Sr2IrO5 (Pnma) was studied in r2SCAN+rVV10, where its atomic volume equals 13 Å³/atom.
Within r2SCAN meta-GGA, La4B2N5 (C2/m) is found to have an atomic volume of 15 Å³/atom.
Within r2SCAN+rVV10, tetragonal rubidium copper selenide RbCu4Se3 (P4/mmm) is found to have an elongation of the Wulff shape of 1, a particle flatness (Wulff model) of 1.155, an area-weighted mean surface energy from the Wulff construction of 0.40 J m-2, a formation energy of a 5-nanometer particle of -0.384 eV atom⁻¹ and a sphericity (Wulff construction) of 0.90.
rhombohedral strontium scandium oxide Sr3Sc4O9 (R3) was studied in HSE06 hybrid DFT, where its computed Eg (direct) equals 5.13 eV.
Within r2SCAN meta-GGA, a (0001)-oriented surface of rhombohedral gallium aluminum oxide GaAl3O6 (R-3) (remark: from the mean of two faces 0.5 eV apart) is found to have an IE (semilocal DFT) of 6.83 eV and an electron affinity χ from a semilocal functional of 1.01 eV.
Within r2SCAN meta-GGA, orthorhombic lanthanum tin antimonide La2SnSb (Cmcm) is found to have a net spin moment of 0.0 μ_B/atom.
A (210)-oriented surface of monoclinic intermetallic La4PdCu3 (Pm) was studied in DFT-LDA, where its surface energy σ equals 1.0 J m-2.
Within r2SCAN meta-GGA, hexagonal intermetallic IrAl3 (P63/mmc) is found to have an atomic volume of 15 Å³/atom.
Within r2SCAN meta-GGA, tetragonal copper chloride Cu3Cl4 (I-42m) is found to have an atomic volume of 21 Å³/atom.
Within r2SCAN meta-GGA, orthorhombic cesium scandium iridium fluoride Cs12ScIr3F28 (Immm) (remark: the magnetic order is undecided) is found to have a net spin moment of 0.0 μ_B/atom.
Within r2SCAN meta-GGA, a neutral carbon vacancy defect (Va_{C}) in rock-salt vanadium carbide (Fm-3m) is found to have a vacancy-induced change in total magnetic moment of 0.00 μ_B.
cubic calcium zinc oxide Ca26ZnO27 (Fm-3m) was studied in r2SCAN0, where its net spin moment equals 0.0 μ_B/atom.
monoclinic silver tin telluride Ag2SnTe3 (Cc) was studied in HSE06 hybrid DFT, where its computed band gap equals 0.3 eV. In experiments on Ag2SnTe3 (phase not stated), the band gap is 0.08 eV (thermal gap, transport).
tetragonal intermetallic YMg2Pd5 (I4/mmm) was studied in r2SCAN meta-GGA, where its K0 equals 120 GPa.
Within RPBE, a (110)-oriented surface of tetragonal iron aluminum silicide Fe2Al3Si (P4mm) is found to have a ΔE_O (RPBE) of -0.783 eV.
Within HSE06 hybrid DFT, rhombohedral cesium bismuth telluride CsBiTe2 (R-3m) is found to have a computed band gap of 1.6 eV.
rhombohedral strontium calcium lead oxide Sr9Ca17PbO27 (R3m) was studied in r2SCAN meta-GGA, where its K0 equals 107 GPa.
trigonal thallium niobium selenide TlNb6Se8 (P-3) was studied in r2SCAN+rVV10, where its density equals 7.53 g/cm³, its E_compound − E_competing phases equals -5 meV per atom, its cohesive energy equals 5.30 eV atom⁻¹ and its DOS at EF equals 0.23 per eV per atom.
A (211)-oriented surface of orthorhombic intermetallic HfZnAl (Imma) was studied in DFT (PBEsol), where its E_vac − EF equals 4.1 eV.
Within HSE06 hybrid DFT, In4SeS5 (Pmmn) is found to have a computed Eg (direct) of 1.25 eV and a bandgap calculated with spin–orbit coupling (SOC) of 1.25 eV.
orthorhombic barium monosilicide (Cmcm) was studied in r2SCAN+rVV10, where its density equals 4.42 g/cm³, its E_compound − E_competing phases equals -28 meV per atom, its cohesive energy equals 4.07 eV atom⁻¹ and its DOS at EF equals 0.25 per eV per atom. In experiments on BaSi (Cmcm), the density is 4.433 g/cm³ (X-ray).
trigonal hafnium zirconium nitride HfZrN (P3m1) was studied in r2SCAN meta-GGA, where its G equals 83 GPa and its Young's modulus E equals 213 GPa.
orthorhombic potassium sodium selenide KNaSe (Pnma) was studied in r2SCAN+rVV10, where its atomic volume equals 27 Å³/atom. Measurements on it find a volume of 28.00 Å³/atom (diffraction).
Within the study of a defect (r2SCAN, against HSE06's band edges), an interstitial magnesium atom (Mg_{i}) in LuAP (LuAP) is found to have a formation energy of the defect with the Fermi level at mid-gap, under growth conditions that favour it of 5.05 eV and a ΔEf of the interstitial (EF at mid-gap, μ of the pure element) of 4.63 eV.